{"compound": "TlPI4", "space_group": "Cmmm", "method": "PET-OMAD-S (machine-learned potential)", "remark": "without LO-TO splitting", "highest optical phonon frequency at Γ [cm⁻¹]": 257}
{"compound": "Zr2Sn2SSe7", "system": "sheet, ΔL/L0 = +2.4% along the in-plane direction orthogonal to a shortest lattice vector, other dimensions clamped", "method": "PET-MAD-S 1.6 (machine-learned potential)", "E_strain [meV per atom]": 4.075, "in-plane uniaxial stress (+ tensile, − compressive) [N/m]": 1.296}
{"compound": "HfSSe", "space_group": "P3m1", "system": "+2% biaxial strain parallel to (0001), zero out-of-plane strain", "method": "GW (G0W0 from PBE)", "computed VBM–CBM gap [eV]": 1.6}
{"compound": "hexagonal CdS", "method": "LDA", "computed VBM–CBM gap [eV]": 1.2, "expt.": "band gap = 2.58 eV (at 1.3 K)"}
{"compound": "ordered Mg0.5Zn0.5Te", "space_group": "P-4m2", "method": "PBEsol", "crystal density [g cm⁻³]": 4.695, "average nearest-neighbor distance [Å]": 2.676, "unit-cell parameter a [Å]": 4.395, "unit-cell parameter c [Å]": 6.316, "mean Mg-site bond distance (CN = 4) [Å]": 2.770}
{"compound": "B2 AlNi", "method": "AM05", "remark": "without LO-TO splitting", "highest optical phonon frequency at Γ [cm⁻¹]": 309}
{"compound": "Sn5Ge3", "space_group": "P-43m", "method": "LDA (VWN)", "computed VBM–CBM gap [eV]": 0.0}
{"compound": "Mn2SSe", "space_group": "P-6m2", "system": "at 5 GPa", "method": "PBE", "remark": "doubtful", "near-Fermi-level density of states (DOS, window half-width ≈ 0.2 eV) [states/eV per atom]": 0.267}